Calculated properties

formula, symmetry, system, theory, average volume per atom [A^3/atom], experimental value
Ti2RhCu3Al2, #156, -, PET-OMat-S (machine-learned potential), 14.5, -
Cs2RbAsF6, #225, +1.2% biaxial strain in the (110) plane, MACE-MPA-0 (machine-learned potential), 22.3, -
Ti8Ir, #139, at 8 GPa, PET-MAD-S 1.6 (machine-learned potential), 15.5, -
CsO2Cl, #63, -, PET-OMat-S (machine-learned potential), 24.9, -
AgAl2S4, P-42m, +1% biaxial strain in the (001) plane, hybrid DFT (HSE06), 22.4, -
MnSe, #166, -, SevenNet-l3i5 (machine-learned potential), 19.8, MnSe (P63mc): volume = 24.70 Å³/atom (diffraction)
Co2CrGaO6, R3, -0.8% biaxial strain in the (0001) plane, DFT-PBEsol, 8.9, -
Ni3Au2Zn3, P-4m2, +0.75% uniaxial strain along [001], revTPSS, 12.8, -
C4H10N2O4, #19, -0.5% biaxial strain in the (001) plane, r2SCAN+D3(BJ), 7.7, unstrained C4H10N2O4 (P212121): volume = 8.11 Å³/atom (diffraction)
CuAu-ordered Ga2PAs, P-4m2, +1% biaxial strain in the (001) plane, GFN1-xTB (tight binding), 23.4, -
Ta3O8, #51, +0.75% uniaxial strain along [010], HSEsol, 13.2, unstrained Ta3O8 (Pmma): volume = 13.02 Å³/atom (diffraction)
Nb6Cr7, #166, -, DFT-PBEsol, 14.3, -